According to DFT-PBE, AgAsS2 in Cc has a cell volume per atom of 23.6 Å³ per atom. As measured, AgAsS2 (R-3) has a volume of 21.44 Å³/atom (diffraction).
According to DFT-r2SCAN, La2YAl3 in P63/mmc has a cell volume per atom of 26.3 Å³ per atom.
According to DFT-r2SCAN, TmNaF4 in Pmn21 has a cell volume per atom of 12.0 Å³ per atom.
At the DFT-r2SCAN level, Pd3Zn2Al in P4/mmm shows a cell volume per atom of 14.0 Å³ per atom.
According to DFT-PBE, AlTa2B6 in P6/mmm has a cell volume per atom of 9.0 Å³ per atom.
According to DFT-HSE06, Be2LiO2F in Cmc21 has a cell volume per atom of 7.9 Å³ per atom.
According to r²SCAN+rVV10, ScBiO2Cl2 in P4mm has a cell volume per atom of 17.2 Å³ per atom.
At the DFT-r2SCAN level, SnCuPd in P63/mmc shows a cell volume per atom of 16.3 Å³ per atom.